Formula	Space group	System	Functional	Remark	Result	experimental value
Sr$_{2}$HfAsO$_{6}$	P2$_{1}$/c	-	MACE-MPA-0 (machine-learned potential)	-	ΔH$_{f}$ -2.76 eV atom⁻¹	-
YAgSn	P6$_{3}$mc	(0001) in-plane biaxial strain of +2.4%	r2SCAN	-	cell volume per atom 24.6 Å^3/atom	-
TeS	P6$_{3}$/mmc	-	r2SCAN	-	cell volume per atom 23.3 Å^3/atom	-
C15 ZrFe2	Fd-3m	-	WC	-	magnetization M 0.95 Bohr magnetons per atom	net moment = 1.05 μB/atom (at 4.2 K)
WVS2Se2	P3m1	-	rev-vdW-DF2	-	cell volume per atom 18.5 Å^3/atom	-
Mg$_{3}$MnO$_{4}$	Cmmm	-	r2SCAN+rVV10	-	maximum local spin moment 4.334 μ_B	-
Ti$_{6}$C	P$\bar{3}$1m	-	PBEsol	-	cell volume per atom 15.3 Å^3/atom	-
NbPt$_{3}$Se$_{6}$Te$_{2}$	P3m1	-	PBEsol+DMFT	-	largest screened d-shell local moment in the paramagnetic phase 0.427 μ_B; highest instantaneous on-site magnetic moment of the d electrons 1.773 μ_B; effective mass enhancement 1.190	-
Fe$_{3}$GaTl$_{2}$	P4/mmm	-	MS-PBEl	doubtful: it includes the strain energy of another functional's geometry	ΔH$_{f}$ 0.40 eV atom⁻¹	-
LiRhSi$_{2}$	P4/nmm	-	SevenNet-l3i5 (machine-learned potential)	doubtful: the cell is unstable against strain in DFT	elastic constant C$_{11}$ 83.16 GPa; elastic constant C$_{12}$ 106.0 GPa; elastic constant C$_{13}$ 90.88 GPa; elastic constant C$_{33}$ 244.2 GPa; elastic constant C$_{44}$ 28.55 GPa	-
hexagonal HgO	-	uniaxial strain ε = -1% along [11$\bar{2}$0]	rev-vdW-DF2	doubtful: the k-points may have missed a band edge, or a crossing of bands	effective mass of electrons 1.77 m_e	-
FeCo2Ge	P4/mmm	-	vdW-DF	-	magnetization M 1.30 Bohr magnetons per atom	FeCo2Ge (full-Heusler, Fm-3m): saturation moment per atom = 1.385 μB
W$_{3}$Cr$_{3}$C$_{2}$N$_{4}$	P3m1	-	PBEsol	-	cell volume per atom 9.3 Å^3/atom	-
CdPb$_{4}$S$_{5}$	I4/mmm	-	r2SCAN	-	effective mass of electrons 0.26 m_e	-
La$_{3}$Te$_{4}$	R$\bar{3}$m	-	rVV10	-	DOS near E$_{F}$ (about ±0.2 eV) 0.396 states/eV per atom; G$_{VRH}$ 12.11 GPa; Young's modulus (Voigt–Reuss–Hill average) 32.03 GPa; elastic constant C$_{11}$ 54.47 GPa; elastic constant C$_{12}$ 19.78 GPa; elastic constant C$_{13}$ 20.95 GPa	-
Hf3ZrS5Te3	P3m1	+0.8% biaxial strain in the (0001) plane	r2SCAN+D3(BJ)	-	cell volume per atom 25.6 Å^3/atom	-
KRuBi$_{2}$O$_{6}$	R3	-	SevenNet-l3i5 (machine-learned potential)	-	bulk modulus B 66 GPa	-
Fe$_{2}$Ir$_{4}$Pt$_{3}$	C2/m	-	PBEsol	not the ground state	magnetization M 0.64 Bohr magnetons per atom	-
KLiCdS2	C2/m	-	LMBJ	doubtful	direction-averaged hole mass m$_{h}$ (harmonic mean) 1.198 m_e	-
LuTaO4	Cmc21	+3% uniaxial strain along [001]	LAK	-	effective mass of electrons 1.60 m_e	-
Mg2Hg3Zn2Te7	R3m	-	mBEEF	doubtful: it includes the strain energy of another functional's geometry	ΔH$_{f}$ -0.53 eV atom⁻¹	-
Cr$_{4}$Ga	I4/m	-	r2SCAN	-	DOS near E$_{F}$ (about ±0.2 eV) 0.669 states/eV per atom; G$_{VRH}$ 129.4 GPa; Young's modulus (Voigt–Reuss–Hill average) 329.1 GPa; elastic constant C$_{11}$ 406.7 GPa; elastic constant C$_{12}$ 145.2 GPa; elastic constant C$_{13}$ 162.1 GPa	-
Na2SnMoN4	I-4	-	LDA	-	effective mass of electrons 0.51 m_e	-
Ba2Zn2Pb	C2/c	-	PBEsol	-	ΔH$_{f}$ -0.31 eV atom⁻¹	-
WAu$_{5}$	P$\bar{6}$2m	-	r2SCAN	-	DOS near E$_{F}$ (about ±0.2 eV) 0.574 states/eV per atom	-
Mo2VSi2	P4/mbm	+2.4% biaxial strain in the (001) plane	LDA	-	DOS near E$_{F}$ (about ±0.2 eV) 0.879 states/eV per atom	-
HfCr$_{4}$In$_{3}$	P4/mmm	-	HSE06	doubtful: it relaxed to a cell whose proportions differ from the given one's by over 8%	theoretical band gap E$_{g}$ 0.00 eV	-
FePd5Sb	P4/mmm	-2.25% uniaxial strain along [110]	PBEsol	-	length of lattice vector a 3.869 Å; lattice constant c 7.427 Å; mass density 10.60 g/cm3; average nearest-neighbour interatomic distance 2.672 Å; shortest Sb–neighbor distance in the first coordination shell 2.659 Å; maximum first-shell Sb–neighbour separation r$_{max}$ 2.659 Å	-
NiAs-type AlP	P63/mmc	-	r2SCAN	-	length of lattice vector a 3.594 Å; lattice constant c 5.717 Å; mass density 3.010 g/cm3; average nearest-neighbour interatomic distance 2.520 Å; shortest P–neighbor distance in the first coordination shell 2.520 Å; maximum first-shell P–neighbour separation r$_{max}$ 2.520 Å	AlP (cubic, F-43m): density = 2.4 g/cm³ (300 K)
Ti2IrCo	R-3m	-	PBEsol	-	length of lattice vector a 4.275 Å; lattice constant c 10.47 Å; mass density 10.42 g/cm3; average nearest-neighbour interatomic distance 2.617 Å	-
ScRhSnAl$_{4}$	P4/mmm	(100) in-plane biaxial strain of -1%	SevenNet-l3i5 (machine-learned potential)	-	strain energy per atom 1.871 meV atom⁻¹; ⟨σ$_{∥}$⟩ (tension positive) -1.697 GPa	-
CsRbLi$_{2}$Br$_{4}$	Imm2	+2.4% shear, axes [100] and [010]	r2SCAN+D3(BJ)	-	effective mass of electrons 0.39 m_e	-